{"formula": "CNTiW", "sg": "R3m, rhombohedral", "xc": "r2SCAN+rVV10", "density of states within about 0.2 eV of the Fermi level [states/eV per atom]": 0.319, "mean Fermi velocity [10⁵ m/s]": 6.531}
{"formula": "Ba2SnZrO6", "sg": "P4/mmm", "xc": "PBE", "elastic constant C33 [GPa]": 276.0, "elastic constant C44 [GPa]": 88.76}
{"formula": "Co7Cu", "sg": "P4/mmm, tetragonal", "xc": "PBE", "lattice constant a [Å]": 2.492, "lattice constant c [Å]": 14.19, "density [g/cm³]": 8.974, "mean distance to the nearest neighbour [Å]": 2.472, "shortest distance from Co to its first shell of neighbours [Å]": 2.457, "longest distance from Co to its first shell of neighbours [Å]": 2.567}
{"formula": "B2SbAs", "sg": "P-4m2", "xc": "r2SCAN", "calculated smallest direct gap [eV]": 1.016}
{"formula": "wurtzite ZnO", "sg": "P63mc", "case": "+3% biaxial strain in the (0001) plane, other dimensions held", "xc": "Tersoff (force field)", "remark": "without LO-TO splitting", "highest zone-center phonon [cm⁻¹]": 614, "expt.": "ZnO (P63mc): highest zone-centre phonon = 552 cm⁻¹ (the silent B1 mode, at 10 K, by inelastic neutron scattering, on a single crystal)"}
{"formula": "CuAu-ordered copper indium selenide", "case": "at 2 GPa", "xc": "PBE", "volume [Å³ per atom]": 24.6, "expt.": "CuInSe2 (I-42d) at ambient pressure: volume = 24.26 Å³/atom (diffraction)"}
{"formula": "Ca2SnO4", "sg": "Pbam", "case": "-0.5% uniaxial strain along [001]", "xc": "PBE", "lowest optical phonon at the zone centre (negative if imaginary) [cm⁻¹]": 100.3}
{"formula": "AgC2Co6Ti", "sg": "P4/mmm, tetragonal", "case": "constrained to the MgTiCo6C2 lattice", "xc": "PBEsol", "magnetic moment [μB per atom]": 0.14}
{"formula": "Ta3Se4", "sg": "C2/m", "case": "on the lattice of Ta3Te4", "xc": "PBE", "density of states within about 0.2 eV of the Fermi level [states/eV per atom]": 0.475}
{"formula": "NbS4Ti", "sg": "P-6m2, hexagonal", "xc": "PBE+D3(BJ)", "volume [Å³ per atom]": 18.5}
{"formula": "gallium(III) antimonide (GaSb)", "case": "nanosheet", "xc": "PET-MAD-S 1.6 (machine-learned potential)", "remark": "without LO-TO splitting", "highest zone-center phonon [cm⁻¹]": 196}
{"formula": "cubic Laves phase Cr2Hf", "xc": "PBE", "lowest optical phonon at the zone centre (negative if imaginary) [cm⁻¹]": 159.8}
{"formula": "AgB", "sg": "P63/mmc, hexagonal", "xc": "PET-OMAD-S (machine-learned potential)", "formation energy [eV per atom]": 0.41}
{"formula": "BaSnN3", "sg": "Pm-3m", "xc": "PET-MAD-S 1.6 (machine-learned potential)", "volume [Å³ per atom]": 15.2}
{"formula": "Eu5Ga3Pt2", "sg": "Cmcm, orthorhombic", "xc": "PBE+U", "volume [Å³ per atom]": 28.5}
{"formula": "Ag2CoCu", "sg": "Pmm2, orthorhombic", "case": "-3% biaxial strain parallel to (001)", "xc": "PBEsol", "volume [Å³ per atom]": 13.7}
{"formula": "FeZnC2O6", "sg": "P-1", "xc": "PBE+U", "largest spin moment on one atom [μB]": 3.770}
{"formula": "GePd6Si2", "sg": "P-6, hexagonal", "case": "+2% uniaxial deformation along [0001], cell otherwise fixed", "xc": "PBE", "energy relative to the unstrained cell [meV/atom]": 3.096, "uniaxial stress, positive in tension [GPa]": 3.358}
{"formula": "phenacite-type trigermanium tetranitride", "case": "+1.2% biaxial strain parallel to (0001)", "xc": "PBEsol", "calculated smallest direct gap [eV]": 1.713}
{"formula": "trigonal elemental selenium", "sg": "P3221, trigonal", "xc": "r2SCAN", "remark": "doubtful: it relaxed to a cell whose proportions differ from the given one's by over 8%", "shear modulus (Hill average) [GPa]": 7.76, "Young's modulus (Hill average) [GPa]": 19.72, "elastic constant C11 [GPa]": 13.57, "elastic constant C12 [GPa]": 5.44, "elastic constant C13 [GPa]": 13.98, "expt.": "shear modulus = 9 GPa, Young's modulus = 23.4 GPa (hexagonal, isotropic average from single-crystal elastic constants, ultrasonics), C11 = 18.7 GPa (hexagonal, single crystal, 300 K), C12 = 6.6 GPa (single crystal), C13 = 25.2 GPa (trigonal, single crystal, 298 K)"}
{"formula": "LiNaS2", "sg": "P3m1, trigonal", "case": "-0.75% biaxial strain parallel to (0001)", "xc": "PBEsol", "calculated smallest direct gap [eV]": 1.061}
{"formula": "Bi2CaMg2", "sg": "P-3m1, trigonal", "case": "+3% uniaxial deformation along [0001], cell otherwise fixed", "xc": "r2SCAN", "electron effective mass [electron masses]": 0.07}
{"formula": "GaAl7P8", "sg": "Pm", "case": "+1% uniaxial strain along [010]", "xc": "optB88-vdW", "remark": "doubtful", "electron effective mass [electron masses]": 0.32}
{"formula": "K2S3", "sg": "Cmc21", "case": "-3% biaxial strain in the (001) plane", "xc": "r2SCAN+D3(BJ)-ATM", "energy relative to the unstrained cell [meV/atom]": 6.656, "mean in-plane stress, positive in tension [GPa]": -1.303}
{"formula": "4H-metallic silver", "xc": "PBEsol", "density [g/cm³]": 10.75, "mean distance to the nearest neighbour [Å]": 2.865, "lattice constant a [Å]": 2.868, "lattice constant c [Å]": 9.354, "shortest distance from Ag to another atom [Å]": 2.865, "expt.": "a = 2.886, c = 10 Å (diffraction); Ag (Fm-3m): density = 10.5 g/cm³ (pure)"}
{"formula": "gallium monosulfide (GaS)", "case": "nanosheet", "xc": "r2SCAN+D4", "ionization energy [eV]": 6.43}
{"formula": "Hf2SSe3", "sg": "P-3m1, trigonal", "case": "P-3m1 ordered phase, 12% dissimilar pairs", "xc": "PBE+D3(BJ)", "energy relative to the P-3m1 order with 25% unlike pairs [meV/atom]": -0.295}
{"formula": "Al2BaO6Pb", "sg": "R32, rhombohedral", "xc": "PBE", "remark": "doubtful", "mean distance from the Pb site to its 3 nearest neighbours [Å]": 2.233}
{"formula": "YBiIn2O6", "sg": "P-3m1", "case": "+1.5% biaxial strain in the (0001) plane", "xc": "SevenNet-l3i5 (machine-learned potential)", "volume [Å³ per atom]": 15.3}
{"formula": "zinc-blende GeSi", "sg": "F-43m, cubic", "case": "+2.4% biaxial strain parallel to (110)", "xc": "Tersoff (force field)", "remark": "without LO-TO splitting", "highest zone-center phonon [cm⁻¹]": 437, "expt.": "Si0.5Ge0.5 (diamond-type random alloy, Fd-3m): highest zone-centre phonon = 490 cm⁻¹ (film, 300 K, Raman scattering)"}
{"formula": "LuNaO6Ti2", "sg": "Amm2, orthorhombic", "xc": "PBEsol", "remark": "doubtful: it includes the strain energy of another functional's geometry", "formation energy [eV per atom]": -3.02}
{"formula": "Al3As2P", "sg": "P3m1, trigonal", "xc": "PBE+D3(BJ)", "transverse speed of sound in a polycrystal [km/s]": 3.643, "elastic Debye temperature [K]": 430.6}